TiWCu in P4/nmm, (110)-plane biaxial strain: +2.4% | GGA-PBEsol | EPC constant λ: 0.266 | electron mean free path at 300 K: 9.271 nm
ScAlO$_{3}$ in R$\bar{3}$c | GGA-PBEsol (remark: doubtful: the cell is unstable against strain in DFT) | elastic stiffness constant C$_{11}$: 85.81 GPa | elastic stiffness constant C$_{12}$: 517.0 GPa | elastic stiffness constant C$_{13}$: 91.88 GPa | elastic stiffness constant C$_{33}$: 316.7 GPa | elastic stiffness constant C$_{44}$: 104.0 GPa
B2Al2PAs3 in Cm | GGA-PBEsol | bulk elastic modulus: 95 GPa
CdMgZnSSe$_{2}$ in Cc, -1.5% axial strain in the [010] direction | MACE-MPA-0 (machine-learned potential) | E(ε) − E(0): 0.950 meV/atom | σ$_{uniaxial}$ (tensile > 0): -0.799 GPa
ScInGaN$_{3}$ in P3m1 | PET-MAD-S 1.6 (machine-learned potential) | lowest ω$_{opt}$(Γ) (< 0 if imaginary): 104.8 cm-1 | average κ$_{L}$ at 300 K: 5.510 W/m·K | 300 K lattice thermal conductivity (LTC) transverse to the c axis: 5.589 W/m·K | phonon thermal conductivity along the c-axis at 300 K: 5.354 W/m·K | direction-averaged lattice contribution to the thermal conductivity at 300 K with every element isotopically pure: 5.520 W/m·K
BaNiSn$_{2}$Ge in I4mm | r2SCAN+rVV10 | density of states N(E) averaged over approximately E$_{F}$ ± 0.2 eV: 0.333 states/eV per atom
TiNbZn$_{2}$ in P4/mmm, ε = +2% along [100], all other strain components zero | HSE12 | calculated VBM–CBM gap: 0.0 eV
Ti$_{6}$N in Cmmm | r2SCAN meta-GGA | density of states N(E) averaged over approximately E$_{F}$ ± 0.2 eV: 0.674 states/eV per atom
Sr2CuRuFe2Si4 in C222 | r2SCAN meta-GGA | atomic volume: 18 Å³/atom
TiAu$_{2}$ in I4/mmm | MACE-MPA-0 (machine-learned potential) (remark: without LO-TO splitting) | highest optical phonon frequency at Γ: 201 cm-1
BeMg$_{4}$Se$_{5}$ in I$\bar{4}$ | GGA-PBEsol | elastic stiffness constant C$_{13}$: 44.95 GPa | elastic stiffness constant C$_{33}$: 69.67 GPa | elastic stiffness constant C$_{44}$: 26.63 GPa | Hill-averaged Poisson ratio: 0.337 | polycrystalline longitudinal elastic wave velocity v$_{l}$: 4.754 km s⁻¹ | transverse elastic wave velocity in the polycrystal: 2.356 km s⁻¹
wolframite-type InVO$_{4}$, +1.5% biaxial strain in (100), no Poisson relaxation | GGA-PBEsol (remark: without LO-TO splitting) | highest optical phonon frequency at Γ: 783 cm-1 [experiment: unstrained InVO4 (Cmcm): highest zone-centre phonon 918 cm⁻¹ (Raman)]
MgPtSi in F$\bar{4}$3m | DFT-LDA | ΔH$_{f}$: -0.6 eV atom⁻¹
FeNbO$_{4}$ in F222 | SOGGA11-X | calculated VBM–CBM gap: 5.1 eV [experiment: FeNbO4 (phase not stated): band gap 2.05 eV (indirect, photoelectrolysis quantum efficiency)]
Au$_{3}$Ag$_{4}$ in Immm | GGA-PBEsol | lowest ω$_{opt}$(Γ) (< 0 if imaginary): 37.33 cm-1
Mg$_{3}$AlGaS$_{6}$ in R3m | MACE-MPA-0 (machine-learned potential) | lowest ω$_{opt}$(Γ) (< 0 if imaginary): 31.81 cm-1
Sn$_{5}$Ge$_{4}$Pb$_{3}$ in P3m1 | WC | density of states N(E) averaged over approximately E$_{F}$ ± 0.4 eV: 0.212 states/eV per atom
MgYCu$_{3}$Ag in R3m | r2SCAN meta-GGA | density of states N(E) averaged over approximately E$_{F}$ ± 0.2 eV: 0.433 states/eV per atom
ordered CuAl$_{0.5}$Ga$_{1.5}$O$_{4}$ in R$\bar{3}$m | AM05+SOC | magnetic moment per atom: 0.1 μB per atom
SrCuO$_{6}$I in P312, +0.75% axial strain in the [1$\bar{1}$00] direction | AM05 | largest local magnetic moment (spin contribution): 0.826 Bohr magnetons | E(ε) − E(0): -21.42 meV/atom | σ$_{uniaxial}$ (tensile > 0): 1.024 GPa
MnFeAl$_{2}$ in P4/mmm, (100)-plane biaxial strain: -1% | HSE06 hybrid DFT | calculated VBM–CBM gap: 0.0 eV
ordered Cd$_{0.2}$Mg$_{0.8}$S$_{0.8}$Se$_{0.2}$ in I$\bar{4}$m2 | HSE06 hybrid DFT | effective mass of electrons: 0.25 m₀
TaNbTiSi$_{6}$ in P2 | r2SCAN+SOC | atomic volume: 14 Å³/atom
Sr$_{2}$YSbO$_{6}$ in C2/m | r2SCAN meta-GGA (remark: doubtful) | hole effective mass (harmonic mean over directions): 2.264 m₀
Ca$_{2}$TaO$_{4}$ in I4/mmm, at p = 2 GPa | r2SCAN meta-GGA | lattice parameter a: 3.952 Å | cell parameter along the c axis: 11.91 Å | mass per unit volume: 5.804 g/cm3 | average nearest-neighbor distance: 2.050 Å | average distance from the Ca site to its 9 nearest neighbors: 2.662 Å
Cd$_{4}$Hg$_{2}$SSe$_{5}$ in P3m1 | r2SCAN meta-GGA | atomic volume: 29 Å³/atom
TaSiC$_{2}$ in R3m | r2SCAN meta-GGA | density of states N(E) averaged over approximately E$_{F}$ ± 0.2 eV: 0.362 states/eV per atom | average v$_{F}$: 3.748 10⁵ m/s
Ni$_{5}$Pb in R32 | GGA-PBEsol | mass per unit volume: 11.32 g/cm3 | average nearest-neighbor distance: 2.521 Å | lattice parameter a: 4.471 Å | cell parameter along the c axis: 12.72 Å | average distance from the Ni site to its 12 nearest neighbors: 2.586 Å
Zn$_{2}$CdS$_{2}$Se in Cmc2$_{1}$ | GGA-PBEsol | atomic volume: 22 Å³/atom
CuWS$_{4}$ in P2/c | PBEsol+DMFT | maximum PM-phase persistent d-shell moment: 0.008 Bohr magnetons | largest instantaneous d-shell moment m$_{inst}$: 0.325 Bohr magnetons | quasiparticle mass enhancement: 1.000
Li$_{2}$CdBr$_{4}$ in P$\bar{4}$2m | PBEsol+U+D3(BJ)-ATM | calculated VBM–CBM gap: 3.1 eV
Ca$_{3}$NBi in P6$_{3}$/mmc | DFT-LDA | atomic volume: 23 Å³/atom [experiment: Ca3NBi (Pm-3m): volume 23.36 Å³/atom (diffraction)]